compound, space group, system, method, mean atomic volume [Å³/atom], experiment
Ni6PdIr2Ru3, "Pmm2, No. 25", -, PBEsol, 12.2, -
Ni4Ru5Nb3, "Pmmm, No. 47", biaxially strained by -1% in the (100) plane, PET-MAD-S 1.6 (machine-learned potential), 13.3, -
InLa2Te, "R-3m, No. 166", -, HSE06, 34.6, -
LaScO2Se, Cmcm, -, r2SCAN, 18.1, -
Ge5Si2, "R3m, No. 160", under an applied pressure of 4.5 GPa, PBEsol, 20.8, -
WV2Ti, "Immm, No. 71", -, PBEsol, 14.4, -
GaIn2Mg3Ba3, "P-62m, No. 189", biaxially strained by +2% in the (11-20) plane, PBEsol, 31.8, -
AlB2NSb2, "P3m1, No. 156", -, PBEsol, 15.7, -
ordered Hf0.2Ti0.8C, "R-3m, No. 166", uniaxial [11-20] strain of +1.5%, PET-OMat-S (machine-learned potential), 10.8, -
TlAgPdZr, "F-43m, No. 216", -, OFR2, 18.5, -
Ni2CoGe4, "R-3m, No. 166", -, PET-OMat-S (machine-learned potential), 14.6, -
tetragonal zircon VBiO4, -, uniaxial [001] strain of +1.5%, PET-OMAD-S+D3(BJ) (machine-learned potential), 14.0, unstrained VBiO4 (I41/amd): volume = 14.63 Å³/atom (diffraction)
In2Si2O7, "P2_1/m, No. 11", uniaxial [100] strain of +1.5%, PBEsol, 11.9, "unstrained In2Si2O7 (C2/m): volume = 11.89 Å³/atom (300 K, diffraction)"
WSeTe, P-3m1, -, rev-vdW-DF2, 22.9, -
YVOSe2, C2/m, spins ferromagnetic, PBEsol, 17.2, -
ordered Ga0.375Al0.625P0.125As0.875, "Pm, No. 6", -, r2SCAN, 22.5, -